Simulation summary

| Crystal | Space group | Case | Theory | Remark | Result | measured |
|---|---|---|---|---|---|---|
| orthorhombic Mo2PtNi | Pmmm | on the lattice of Fe2PtNi | DFT (LDA) | - | density of states within about 0.2 eV of the Fermi energy 0.762 states/eV per atom; average electron speed at the Fermi level 3.842 10⁵ m/s | - |
| B1 yttrium monoselenide | - | - | DFT (PBEsol) | - | density of states within about 0.2 eV of the Fermi energy 0.482 states/eV per atom; average electron speed at the Fermi level 8.706 10⁵ m/s; melting temperature Tm 2317 K | melting point = 2380 K (polycrystal, visual polythermal analysis) |
| tetragonal TaMoCo6 | P4/mmm | +4.5% biaxial strain in the (001) plane | DFT (PBE) | doubtful | largest atomic spin magnetic moment 0.815 μB | - |
| rhombohedral LaAgO2 | R-3m | at 5 GPa | r²SCAN+D3(BJ) | - | calculated bandgap 3.37 eV | - |
| cubic K4SnS4 | P-43m | - | PET-MAD-S 1.6 (machine-learned potential) | - | Voigt–Reuss–Hill shear modulus 11.22 GPa; Young's modulus (Voigt–Reuss–Hill average) 28.32 GPa; elastic stiffness coefficient c11 39.66 GPa; elastic stiffness coefficient c12 9.93 GPa; elastic stiffness coefficient c44 9.29 GPa; νH 0.262 | - |
| tetragonal CaPbSn2O6 | P4/mmm | at 10 GPa | DFT (PBEsol) | - | volumetric change -5.266 % | - |
| cubic Sn2BiTaO6 | Fm-3m | on the lattice of Pb2BiTaO6 | HSE06@PBE | - | calculated smallest valence-to-conduction band gap at the same k-point 1.801 eV | - |
| orthorhombic RuSe2 (ruthenium diselenide) | Pnnm | -1.6% uniaxial strain along [010] | PBE0 | - | calculated bandgap 2.05 eV | unstrained RuSe2 (pyrite, Pa-3): optical gap = 1.0 eV (polycrystal) |
| cubic LuFe2 | Fd-3m | - | DFT (PBEsol) | - | net magnetization 0.94 μB per atom | saturation moment per atom = 1 μB (upper end of the range 2.85-3.00 quoted from two earlier measurements) |
| hexagonal Sb2AlP3 | P-6m2 | - | DFT (PBEsol) | - | cell volume per atom 24.5 A^3/atom | - |
| orthorhombic Ba2YGaTe5 | Cmc2_1 | - | CHGNet 0.3.0+D3(BJ) (machine-learned potential) | - | cell volume per atom 34.0 A^3/atom | volume = 34.73 Å³/atom (153 K, diffraction) |
| rhombohedral Hf2CN | R-3m | +1% uniaxial strain along [0001] | DFT (LDA) | - | calculated bandgap 0.00 eV | - |
| tetragonal PdMg | P4/mmm | - | WC | doubtful | average electron speed at the Fermi level 7.431 10⁵ m/s | - |
| NiAg | Cmmm | - | r²SCAN+rVV10 | doubtful | density of states within about 0.2 eV of the Fermi energy 0.876 states/eV per atom; spin polarisation near the Fermi level -61.80 % | - |
| orthorhombic HfVO4 | Pmn2_1 | - | CHGNet 0.3.0 (machine-learned potential) | - | Voigt–Reuss–Hill shear modulus 29.63 GPa; Young's modulus (Voigt–Reuss–Hill average) 83.06 GPa; relative energy vs. the I-4m2 polymorph -4.25 meV atom⁻¹; νH 0.402; polycrystalline P-wave velocity 5.373 km/s; transverse wave speed cT in a polycrystalline solid 2.180 km/s | - |
| manganite (HMnO2) | - | +1.5% shear strain between [100] and [010] | DFT (PBE) | - | net magnetization 0.00 μB per atom | - |
| orthorhombic Ti2NbVN4 | Pmmm | -3% biaxial strain in the (001) plane | DFT (r2SCAN) | - | first-shell N bond distance (max.) 2.183 Å; (001) out-of-plane strain 2.562 % | - |
| tetragonal ordered In0.5Ga0.5Se0.5Te0.5 | P4/mmm | - | DFT (r2SCAN) | - | ΔEf -0.34 eV/atom | - |
| SrCaRuTaO6 | F-43m | - | PET-OMat-S (machine-learned potential) | - | cell volume per atom 12.7 A^3/atom | - |
| orthorhombic KScSn2O6 | Amm2 | - | DFT (LDA) | - | cell volume per atom 12.9 A^3/atom | - |
| cubic Co3Al2C | P4_332 | - | DFT (PBE) | - | net magnetization 0.00 μB per atom | - |
| Li2MgZrO4 | I-4m2 | +1.6% uniaxial strain along [001], other dimensions held | DFT (r2SCAN) | - | lowest ω_opt(Γ) (< 0 if imaginary) -107.2 cm^-1; average ε∞ 3.702; n∞ (orientational average) 1.924; birefringence n∥ − n⊥ relative to the optic axis 0.035 | - |
| cubic cesium lead bromide | - | +2% biaxial strain in the (111) plane, other dimensions held | DFT (PBE) | doubtful | total energy per atom referenced to zero strain 3.963 meV atom⁻¹ | - |
| orthorhombic TiV2W3N6 | Imm2 | - | DFT (PBE) | - | calculated bandgap 0.00 eV | - |
| monoclinic KNO2 (potassium nitrite) | Cm | - | WC | - | cell volume per atom 18.7 A^3/atom | volume = 18.41 Å³/atom (diffraction) |
| orthorhombic CuCoPtNi | Pmmm | +1.5% biaxial strain in the (100) plane, other dimensions held | DFT (PBEsol) | doubtful: it includes the strain energy of another functional's geometry | total energy per atom referenced to zero strain -9.209 meV atom⁻¹ | - |
| tetragonal ordered Rb0.5K0.5PbI3 | P4/mmm | - | DFT (PBE) | - | cell volume per atom 52.6 A^3/atom | - |
| orthorhombic ordered In0.25Ga0.75N | Amm2 | -1.5% biaxial strain in the (010) plane, other dimensions held | GLLB-SC | - | CBM effective mass 0.13 m_0 | - |
| monoclinic ordered Sn0.75Ge0.25O2 | C2/m | - | MACE-MPA-0 (machine-learned potential) | - | ΔEf -1.79 eV/atom | - |
| wurtzite zinc oxide | - | - | DFT (PBE) | - | relative energy vs. the P42/mnm polymorph -23.08 meV atom⁻¹ | - |
| B1 lithium chloride | - | - | DFT (PBE) | - | νH 0.237; polycrystalline P-wave velocity 5.344 km/s; transverse wave speed cT in a polycrystalline solid 3.136 km/s; elastic Debye temperature θD 401.9 K | Poisson's ratio = 0.245 (298 K), longitudinal speed of sound = 5.26 km/s (NaCl structure, polycrystal, derived from elastic constants and density, VRH average), transverse speed of sound = 3.058 km/s (NaCl structure, polycrystal, derived from elastic constants and density, VRH average), Debye temperature = 420 K |
| ZrTi3O8 | P2/m | - | SevenNet-0 (machine-learned potential) | - | ΔEf -3.10 eV/atom | - |